C<sub>4</sub>H<sub>6</sub>N<sub>6</sub>O<sub>3</sub> (No. 15)
functional: DFT (LDA)
remark: doubtful
hole conductivity effective mass (directional harmonic mean): 3.850 mₑ

Cr<sub>4</sub>Al<sub>11</sub> (No. 2), at p = 12 GPa
functional: DFT-r2SCAN
remark: doubtful: the cells may differ in a second way, such as a distortion that only some of them made, so their differences needn't come from the stated change
a: 4.818 Å
b: 4.974 Å
cell parameter along the c axis: 8.676 Å
mass density: 4.244 g/cc
average nearest-neighbor distance: 2.441 Å
min. Cr–1NN distance: 2.380 Å

SeO<sub>3</sub> (selenium trioxide) (No. 114)
functional: rev-vdW-DF2
V/N: 15.3 Å^3/atom
observed: volume = 15.32 Å³/atom (diffraction)

C2H6Mg (P21/c)
functional: rVV10
effective mass of electrons: 0.47 mₑ